GeO₈Pb₂Zn₂ [C2/m, no. 12] by DFT (LDA) -> calculated minimum direct band gap 0.413 eV
Cd4MgHgBe2Te8 [Imm2], +2.4% shear strain between [001] and [010] by EV93 -> calculated minimum direct band gap 1.308 eV
AuCl₃Mg [R3̄, no. 148], constrained to the MgAgCl₃ lattice by DFT-HSE06 -> calculated minimum direct band gap 3.720 eV
krypton [Fm3̄m, no. 225] by HSE06+D3 -> calculated minimum direct band gap 8.644 eV; vs lab value: Kr (solid, Fm-3m): band gap 11.6 eV (single crystal)
C₁₈H₁₂N₄ [P1̄, no. 2], at a pressure of 1.5 GPa by r2SCAN+D3(BJ) -> calculated minimum direct band gap 1.476 eV
K3AlF6 [Fm-3m], -2% biaxial strain in the (001) plane by GW (G₀W₀@r2SCAN) -> calculated minimum direct band gap 10.74 eV
ordered Rb₂Zr₀.₅Ti₀.₅As₂ [I222, no. 23] by DD-RSH-CAM -> calculated minimum direct band gap 1.327 eV
CaHf₃O₉Pb₂ [Cmmm, no. 65], at a pressure of 4.5 GPa by evGW@r2SCAN -> calculated minimum direct band gap 4.268 eV
ordered Pb₂CdTe₀.₅S₀.₅Se₂ [C2, no. 5], (100)-plane biaxial strain: +1.6%, cell clamped out of plane by M06-SX -> calculated minimum direct band gap 1.386 eV
F₆NO₂P [C2/m, no. 12] by DFT-r2SCAN -> calculated minimum direct band gap 3.991 eV
Mg3ZnPb2S4Se2 [P1], +1.5% biaxial strain in the (001) plane by DFT-HSE06 -> calculated minimum direct band gap 2.837 eV, energy relative to the unstrained structure 1.837 meV per atom, mean in-plane stress σ_∥ (positive = tensile) 0.786 GPa
S₄SnW [P6̄m2, no. 187] by r2SCAN+D3(BJ) (remark: doubtful: the gap is so narrow that the bands may be crossed or inverted) -> calculated minimum direct band gap 1.306 eV
coesite (silica) by GW (G₀W₀@r2SCAN) -> calculated minimum direct band gap 9.218 eV, median optical transition energy E_med 17.10 eV; vs lab value: SiO2 (P42/mnm): optical gap 8.75 eV (single crystal, 290 K, optical absorption threshold)
O₁₄Sc₃Ta₂Y₃ [C2, no. 5], constrained to the Y₃Lu₃Ta₂O₁₄ lattice by DFT-PBEsol -> calculated minimum direct band gap 3.567 eV
Cd₂MgS₃ [I4/mmm, no. 139] by DFT-HSE06 -> calculated minimum direct band gap 2.609 eV
ordered Zn₀.₅Cd₀.₅S₀.₂₅Se₀.₇₅ [P4̄2₁m, no. 113], constrained to the Mg₂Zn₂SSe₃ lattice by DFT (LDA) -> calculated minimum direct band gap 1.035 eV